TiWAlC (P63mc) by PET-MAD-S 1.6 (machine-learned potential) => volume 13.4 Å³ per atom
GaTi2 (#194), under an applied pressure of 5 GPa by DFT-LDA => volume 14.5 Å³ per atom; vs measured: GaTi2 (P63/mmc) at ambient pressure: volume = 16.15 Å³/atom (diffraction)
BeZnS2 (R3m), +3% biaxial strain in the (0001) plane by DFT (PBEsol) => hole mass (harmonic mean over directions) 0.621 m_e, energy relative to the unstrained cell 15.73 meV/atom, mean in-plane stress, positive in tension 4.836 GPa
Sn2LaKO6 (#123) by DFT (PBEsol) => formation energy -2.26 eV per atom
anatase TiO2 (#141), +1% uniaxial deformation along [110], cell otherwise fixed by DFT (PBE) => lowest optical phonon at the zone centre (negative if imaginary) 102.2 cm⁻¹, mean electronic relative permittivity 6.740, long-wavelength refractive index (mean over directions) 2.596; vs measured: unstrained TiO2 (anatase, I41/amd): electronic permittivity = 6.25 (at 600 nm), refractive index = 2.54 (at 550 nm)
MgSnO2, ultrathin sheet, uniaxial ε = +3% along the shortest lattice translation by optB88-vdW => computed band gap 2.24 eV
ordered MoS0.5Se1.5 (#164), ε_biax = +1.6% in the (0001) plane by HSE06@PBE => computed band gap 0.87 eV
Co4YLu (#216) by PET-OMat-S (machine-learned potential) => formation energy -0.24 eV per atom